Computed values

HfAuAl (P63/mmc) was studied in PET-OMat-S (machine-learned potential) (remark: without LO-TO splitting), where its ω_max(Γ) equals 305 cm^-1. Within r2SCAN+D3(BJ), Ga2 In2 S3 Se1 (#160) is found to have a lattice constant a of 3.774 Å and a cell length c of 48.15 Å. Te substituting for P (next to 6 Ru and 3 Ti) in TiRuP (P31m) (1 in 9) was studied in MACE-MPA-0 (machine-learned potential), where its substitutional energy equals 2.49 eV. A neutral xenon interstitial (Xe_i) in As2 Ge2 Hf1 Zr1 (#99) (supercell of 24 atoms) was studied in PBEsol, where its DOS within ~0.4 eV of EF equals 0.320 states/eV per atom. A neutral zinc self-interstitial (Zn_i) in Ca-Mg-Zn compound Ca5MgZn2 (#69) (32-atom supercell, elemental reference states) was studied in r²SCAN, where its energy of formation equals 0.14 eV. SrRuGe3 (I4mm) was studied in r2SCAN+SOC, where its DOS within ~0.4 eV of EF equals 0.520 states/eV per atom. Ga substituting for Al (site 2 of 3) in FeAl6 (Cmcm) (1 in 24) was studied in optB88-vdW (remark: doubtful: it includes the strain energy of another functional's geometry), where its substitutional energy equals 0.24 eV. A magnesium dopant on a gallium site (MgGa) (next to 4 Sb) in Al1 As1 Ga3 Sb3 (#25) (site fraction 1/12) was studied in r²SCAN (remark: doubtful), where its substitutional energy equals 0.40 eV. Within r2SCAN+D3(BJ), the (0001) surface of Ta-Rh compound TaRh3 (#194) (6.6 Å slab) is found to have a DOS within ~0.2 eV of EF of 1.036 states/eV per atom. The (001) surface of Ti2NbCo3 (Imma) (17.6 Å film) was studied in PBEsol, where its work function equals 4.30 eV. Within r²SCAN, the tin fluoride SnF3 (#225) is found to have a V/N of 20.6 Å3/atom. Within r²SCAN, a hydrogen dopant on a nitrogen site (HN) (site 1 of 2) in C1 N2 Nb3 (#4) (site fraction 1/8) is found to have a substitutional energy of 2.60 eV. Within SevenNet-0 (machine-learned potential), the lanthanum niobium oxide La3NbO7 (#63) is found to have a V/N of 15.3 Å3/atom. In the lab, it shows a volume of 15.01 Å³/atom (diffraction). Within PBEsol+U, Fe2Si8As3P5 (P1) is found to have a V/N of 16.5 Å3/atom. The (10-10) surface of LiF2H (R-3m) (5.2 Å film) was studied in vdW-DF2, where its calculated minimum direct energy gap equals 6.082 eV. Within r²SCAN, the (010) surface of Cu2TeSe3 (Cc) (5.7 Å film) is found to have an ionization potential of 4.91 eV. Within HSEsol, a neutral Ti vacancy in SrCaTi2O6 (I-42m) (40-atom cell) is found to have a calculated largest energy gap near the Fermi level of 1.799 eV, a calculated energy separation between the highest filled and lowest empty states of 0.326 eV, a net magnetic moment of the simulation cell (spin only) of 4 μ_B and a largest single-site spin moment (m_max) of 0.438 μ_B. Within mBEEF, As1 Bi1 Cu6 Te8 (#38) is found to have a DOS within ~0.4 eV of EF of 0.463 states/eV per atom. Ir substituting for Co in UCoGa5 (P4/mmm) (1 in 4) was studied in HSEsol, where its DOS within ~0.4 eV of EF equals 0.383 states/eV per atom. Within MS-B86bl, a film, in (10-11) orientation, of Ir-Rh-In compound IrRh2In4 (about 8 Å thick, orientation given in the ordered crystal's axes, with aluminum in place of the outermost indium) is found to have a work function of 4.06 eV. Within TM, substitutional rhenium on the tin site in Au₅Sn (R32) (on 1 of 4 sublattice sites) is found to have a DOS within ~0.4 eV of EF of 0.429 states/eV per atom. A film, in (110) orientation, of W-Ag compound W6Ag (approx. thickness: 8 Å, orientation: {521} (parent cubic basis)) was studied in PBEsol, where its work function equals 4.15 eV. Within PET-MAD-S 1.6 (machine-learned potential), an indium dopant on an aluminum site (InAl) in titanium aluminum carbide Ti3AlC (#166) (site fraction 1/7) is found to have a substitutional energy of -0.08 eV. A neutral missing strontium atom (VSr) in ordered Ba0.5Sr0.5Au2 (#191) (supercell of 24 atoms) was studied in WC, where its DOS within ~0.4 eV of EF equals 0.282 states/eV per atom. Within r2SCAN+D4, BaBi2O6 (P-31m) is found to have a ΔEf of -1.54 eV/atom. Cl2 F2 K1 Ti1 (#123) was studied in PBEsol, where its DOS within ~0.4 eV of EF equals 0.401 states/eV per atom, its spin polarisation near the Fermi level equals 95.25 % and its largest single-site spin moment (m_max) equals 0.745 μ_B. Hg substituting for Ga (site 3 of 3) in InGa3Te4 (P63mc) (1 in 18) was studied in r2SCAN+D3(BJ), where its lattice constant a equals 4.148 Å, its cell length c equals 34.05 Å, its avg. dopant–NN distance (4 neighbors) equals 2.754 Å and its relative variation of the volume per atom equals -0.067 %. A neutral missing nickel atom (VNi) (site 5 of 6) in Ge3 Ni6 Pt2 Si5 (#6) (supercell of 32 atoms) was studied in r²SCAN, where its average outward relaxation of the first-neighbor shell around the defect equals -0.033 Å and its greatest distance moved by any host atom equals 0.105 Å. Within r2SCAN+SOC, a cadmium dopant on an indium site (CdIn) in fluorite-type PtIn2 (site fraction 1/16) is found to have a substitutional energy of 0.39 eV. Bi1 S1 Sb1 Se1 Te1 (#6) was studied in r2SCAN+rVV10, where its calculated band gap Eg equals 0.32 eV. Re substituting for Mn in TiNbMnRu (P4mm) (1 in 8) was studied in PBEsol, where its DOS within ~0.4 eV of EF equals 0.407 states/eV per atom. Within PBEsol, the Ag-Cu compound Ag3Cu7 (#47) is found to have a V/N of 13.0 Å3/atom.